First-principles data

compound, space group, system, functional, remark, result, lab value
Hf4SbAs3Bi4, "I4mm, no. 107", -, DFT (PBEsol), doubtful: the cell and its end members may not have kept one structure, excess enthalpy over a mechanical mixture of P4/nmm HfAsBi and P4/nmm HfSbBi 20.75 meV atom⁻¹, -
Lu2MgSiO6, "I4/m, no. 87", -, DFT (PBEsol), without LO-TO splitting, highest Γ-point phonon frequency 811 cm^-1, -
SnLiBr3, "P21/m, no. 11", -, r2SCAN meta-GGA, -, lowest ω_opt(Γ) (< 0 if imaginary) 26.27 cm^-1; ⟨ε∞⟩ 3.852; zero-frequency electronic refractive index (directional average) 1.963, -
Al4PtSi, "P4/mmm, no. 123", -, optB88-vdW, -, computed band gap 0.0 eV, -
NbCuNa2S4, "I-42m, no. 121", -, mBJ, -, reciprocal of the direction-averaged inverse hole effective mass 2.357 m_e, -
Tl2Pt3Sr, "P6/mmm, no. 191", -, PET-MAD-S 1.6 (machine-learned potential), -, E_f -0.4 eV/atom, -
CdCu2SiS3Se, "Cm, no. 8", -, r2SCAN meta-GGA, -, E_f -0.6 eV/atom, -
In3Al2LaTe6, "Cm, no. 8", -, HSE06 hybrid DFT, doubtful: it includes the strain energy of another functional's geometry, E_f -0.6 eV/atom, -
Bi2ScNaO6, "R3, no. 146", -, DFT (PBEsol), -, G_VRH 46.55 GPa; E_VRH 121.4 GPa; elastic modulus C11 188.7 GPa; elastic modulus C12 93.27 GPa; elastic modulus C13 66.15 GPa, -
SnRhIrTi, "I-4m2, no. 119", -, SevenNet-0 (machine-learned potential), -, elastic modulus C44 50.68 GPa; Poisson's ratio from the Hill-averaged bulk and shear moduli 0.408; polycrystalline P-wave velocity 4.355 km s⁻¹; polycrystalline transverse sound velocity 1.719 km s⁻¹; θD from the mean sound velocity 230.0 K, -
In4SSe, C2/m, -, r2SCAN meta-GGA, -, minimum first-shell distance around Se 2.924 Å; maximum first-shell Se–neighbour separation r_max 2.946 Å, -
Si5C4Ge, "I-4, no. 82", -, r2SCAN meta-GGA, doubtful, electron band mass 0.26 m_e, -
PtNiMo2Ti8, "I4/mmm, no. 139", -, r2SCAN meta-GGA, -, N(E) within ~0.4 eV of EF 1.258 states/eV per atom; highest Gamma-point phonon wavenumber of the calculated cell 286.3 cm^-1, -
Zn5Hg3S5Se3, "P3m1, no. 156", "+2.4% biaxial strain in the (0001) plane, other dimensions held", SCAN0, -, computed band gap 1.6 eV, -
TiAg2Sb, P4/mmm, -, DFT (PBEsol), -, bulk modulus B 114 GPa, -
PbLi2S3, "Imm2, no. 44", -, DFT-LDA, -, computed Eg (direct) 0.842 eV, -
NiCoNbSi2, "F222, no. 22", -, HSE06 hybrid DFT, -, magnetization M 0.4 Bohr magnetons per atom, -
IrB, Cmcm, -, DFT-LDA, -, mean atomic volume 10 Å³ per atom, -
LaHfNi, P4/nmm, -, HSE06 hybrid DFT, -, mean atomic volume 23 Å³ per atom, -
BiBaAsO6, "P312, no. 149", on the lattice of SrBiAsO6, DFT (PBEsol), -, ε(0) 12, -
Sr4H5F3, "P-43m, no. 215", -, DFT (PBEsol), -, E_f -1.8 eV/atom, -
LaNiSi, Fdd2, -, SCAN+rVV10, -, N(E) within ~0.4 eV of EF 0.718 states/eV per atom, -
potassium bifluoride, "R-3m, no. 166", -, r2SCAN+D4+SOC, -, mean atomic volume 17 Å³ per atom, KHF2 (I4/mcm): volume 13.68 Å³/atom (diffraction)
Ag4TiY, "Cmmm, no. 65", on the lattice of YScAg4, r2SCAN meta-GGA, -, N(E) within ~0.2 eV of EF 0.390 states/eV per atom; spin polarization near the Fermi level 0.13 %; max. atomic spin moment ms 1.124 Bohr magnetons; unscreened plasma energy averaged over polarisation directions 3.495 eV; direction-averaged ρλ 21.64 10⁻¹⁶ Ω m², -
Nb2Pt, I4/mcm, -, DFT (PBEsol), -, bulk modulus B 228 GPa, -
calcium zirconate, "R3c, no. 161", -, HSE06 hybrid DFT, without LO-TO splitting, highest Γ-point phonon frequency 781 cm^-1, -
Au2ZnSiTe4, I-42m, -, r2SCANh, -, mean atomic volume 29 Å³ per atom, -
Cr2V, "Fd-3m, no. 227", -, HSE06 hybrid DFT, -, mean atomic volume 12 Å³ per atom, -
Pb2CdSn2S5, R-3m, +0.75% biaxial strain in the (0001) plane, DFT (PBEsol), -, lowest ω_opt(Γ) (< 0 if imaginary) 37.27 cm^-1, -
Nb3CuAu2Zn6, Cmmm, -2.4% uniaxial strain along [010], DFT (PBEsol), -, lowest ω_opt(Γ) (< 0 if imaginary) 46.26 cm^-1, -
AlCuAuHf, "F-43m, no. 216", -, HSE06 hybrid DFT, -, computed band gap 0.0 eV, -
digallium pentatelluride, "C2/m, no. 12", -, DFT-LDA, -, E_f -0.2 eV/atom, -